First-principles data

Within MACE-MPA-0 (machine-learned potential), MgIn2SeSTe2 (P1) is found to have a mean atomic volume of 33 A^3/atom.

Within PBEsol, MgZr2N (C2/m) is found to have a mean atomic volume of 18 A^3/atom.

Within r²SCAN+SOC, ScGa6AlN8 (P-42m) is found to have a mean atomic volume of 12 A^3/atom.

Within MS-B86bl, B1 cadmium(II) oxide is found to have a mean atomic volume of 14 A^3/atom. As measured, CdO (Fm-3m) has a volume of 12.94 Å³/atom (diffraction).

Ti2WAl5 (Pmmm) was studied in HSE06, where its mean atomic volume equals 15 A^3/atom.

Within r²SCAN, CaY3Pt4Zn2 (C2) is found to have a mean atomic volume of 21 A^3/atom.

Within rVV10, oxygen difluoride (I4_1/amd) (at 0.5 GPa) is found to have a mean atomic volume of 15 A^3/atom.

Within HISS, Pb2SnSTe2 (P3m1) (at 1.5 GPa) is found to have a mean atomic volume of 30 A^3/atom.

Within LDA, CGe3Si (Imm2) is found to have a mean atomic volume of 17 A^3/atom.

InGa4PAs4 (R3m) (at 2 GPa) was studied in PET-MAD-S 1.6 (machine-learned potential), where its mean atomic volume equals 23 A^3/atom.

Within r²SCAN+D3(BJ), W4Se3S3Te2 (P1) is found to have a mean atomic volume of 21 A^3/atom.

lithium niobite (P6_3/mmc) was studied in r²SCAN, where its mean atomic volume equals 10 A^3/atom. When it is measured, the volume is 9.66 Å³/atom (diffraction).

Within HSE06, CsAgH3 (I4/mmm) is found to have a mean atomic volume of 20 A^3/atom.

Within LDA, ZrSnSSe3 (Cm) is found to have a mean atomic volume of 24 A^3/atom.

Within PBEsol, RbNaCdSnS4 (I-4) is found to have a mean atomic volume of 27 A^3/atom.

Within HSE06, TaIrGe (P-6m2) is found to have a mean atomic volume of 15 A^3/atom.

Within EAM (force field), Ti6AgAu (Pm-3) is found to have a mean atomic volume of 18 A^3/atom.

TiAgZn (P-6m2) was studied in LDA, where its mean atomic volume equals 15 A^3/atom.

La2AuGe (Amm2) was studied in HISS, where its mean atomic volume equals 28 A^3/atom.

Rb3AgTe (P6_3/m) was studied in r²SCAN, where its mean atomic volume equals 44 A^3/atom.

Ga3Al2Bi3Sb2 (C2) was studied in r²SCAN+D4, where its mean atomic volume equals 30 A^3/atom.

TaZrCrRu (P4mm) was studied in BEEF-vdW, where its mean atomic volume equals 16 A^3/atom.

Within LDA, cobalt monoboride (Cmcm) is found to have a mean atomic volume of 7 A^3/atom. As measured, CoB (Pnma) has a volume of 7.86 Å³/atom (diffraction).

HfCuAg3Zn (R3m) was studied in HSE03+SOC, where its mean atomic volume equals 17 A^3/atom.

IrSn2 (I4/mcm) was studied in HSE06, where its mean atomic volume equals 20 A^3/atom. Experimentally, IrSn2 (Fm-3m) has a volume of 21.22 Å³/atom (diffraction).

Within PBEsol, CaAgPtGe2 (I-4m2) is found to have a mean atomic volume of 19 A^3/atom.

Within r²SCAN, In4Al2AsPSb4 (C2) (at 3 GPa) is found to have a mean atomic volume of 29 A^3/atom.

InAl2P2Bi (Cm) was studied in PBEsol, where its mean atomic volume equals 25 A^3/atom.

Within PBEsol, KReCl6 (R-3) is found to have a mean atomic volume of 25 A^3/atom.

Within HSE06, MgTiZrPd (Cmm2) is found to have a mean atomic volume of 19 A^3/atom.

perovskite potassium trifluorozincate (Pm-3m) was studied in optB88-vdW, where its mean atomic volume equals 14 A^3/atom. When KZnF3 (Pm-3m) is measured, the volume is 13.29 Å³/atom (diffraction).

Ge3Si (P3m1) (-2% biaxial strain in the (0001) plane) was studied in r²SCAN, where its mean atomic volume equals 21 A^3/atom.